Calculated properties

compound & space group & case & functional & remark & result & experimental value \\
\hline
LuAlO3 & R3c & - & PBE & - & volume 10.3 A^3/atom & - \\
tetragonal Pt$_{2}$Co$_{3}$Mn$_{3}$ & P4mm & +1.2% [110] uniaxial strain & PBE & not the ground state & theoretical band gap E$_{g}$ 0.00 eV & - \\
Ta2WCN2 & Amm2 & +0.8% biaxial strain in the (100) plane & PET-MAD-S 1.6 (machine-learned potential) & - & volume 10.9 A^3/atom & - \\
cubic RuSi$_{2}$ & Fm$\bar{3}$m & at the lattice parameters of CoSi$_{2}$ & PBEsol & - & electronic DOS in a window of about ±0.2 eV centered on the Fermi energy 0.585 states/eV per atom; Fermi-surface average of v$_{F}$ 6.623 10⁵ m/s & - \\
tetragonal AgO$_{2}$ & P4$_{2}$/mnm & - & PBEsol & - & electronic DOS in a window of about ±0.2 eV centered on the Fermi energy 0.366 states/eV per atom & - \\
trigonal Cd$_{2}$BaP$_{2}$ & P$\bar{3}$m1 & - & HSE06@PBE & - & theoretical band gap E$_{g}$ 1.33 eV & band gap = 1.51 eV (extrapolated with Varshni's formula, for 0 K, by photoluminescence) \\
trigonal MoZrTa$_{2}$C$_{2}$ & P3m1 & at the lattice parameters of Ta$_{2}$VMoC$_{2}$ & PBEsol & - & electronic DOS in a window of about ±0.2 eV centered on the Fermi energy 0.442 states/eV per atom & - \\
Pb3ZrTi2O9 & Cmm2 & +4.5% shear strain between [010] and [100] & r2SCAN+rVV10 & doubtful & direction-averaged hole mass m$_{h}$ (harmonic mean) 0.572 m₀ & - \\
trigonal Sn$_{4}$Si$_{4}$C$_{5}$Ge$_{3}$ & P3m1 & at p = 3 GPa & r2SCAN+rVV10 & - & electronic DOS in a window of about ±0.4 eV centered on the Fermi energy 0.138 states/eV per atom & - \\
trigonal Ti$_{2}$S$_{3}$Te & P3m1 & +2% biaxial strain parallel to (0001) & PBE+D3(BJ) & - & volume 20.5 A^3/atom & - \\
monoclinic NbTaLi$_{2}$O$_{6}$ & C2 & +3.6% [010] uniaxial strain & SevenNet-l3i5+D3(BJ) (machine-learned potential) & - & E$_{strained}$ − E$_{unstrained}$ 7.418 meV/atom; uniaxial stress (tension positive) 5.604 GPa & - \\
cubic V$_{3}$Si & - & at p = 12 GPa & BLYP & - & wavenumber of the lowest-lying optical phonon at the Brillouin zone centre (negative if imaginary) 51.98 cm^-1 & - \\
trigonal NbGe$_{2}$Sb & P3m1 & - & r2SCAN+D3(BJ) & - & mass per unit volume 6.143 g/cm^3; mean nearest-neighbour (NN) spacing 2.659 Å; cell length a 4.058 Å; cell length c 20.47 Å; d$_{avg}$ (Nb site to first-shell neighbours) 2.731 Å & - \\
In2PAs & F-43m & - & MACE-MPA-0 (machine-learned potential) & - & K$_{0}$ 60 GPa & - \\
tetragonal Ni$_{3}$Pd$_{3}$FeTi & P$\bar{4}$m2 & - & SevenNet-l3i5 (machine-learned potential) & - & K$_{0}$ 180 GPa & - \\
VS$_{2}$ & - & atomically thin sheet, biaxial strain ε$_{∥}$ = -2.4% & PBEsol & - & mean nearest-neighbour (NN) spacing 2.317 Å; distance between the outermost atomic planes 3.009 Å; shortest center-to-vertex distance in the V coordination polyhedron 2.317 Å; longest V–neighbour distance in the first coordination sphere 2.317 Å & - \\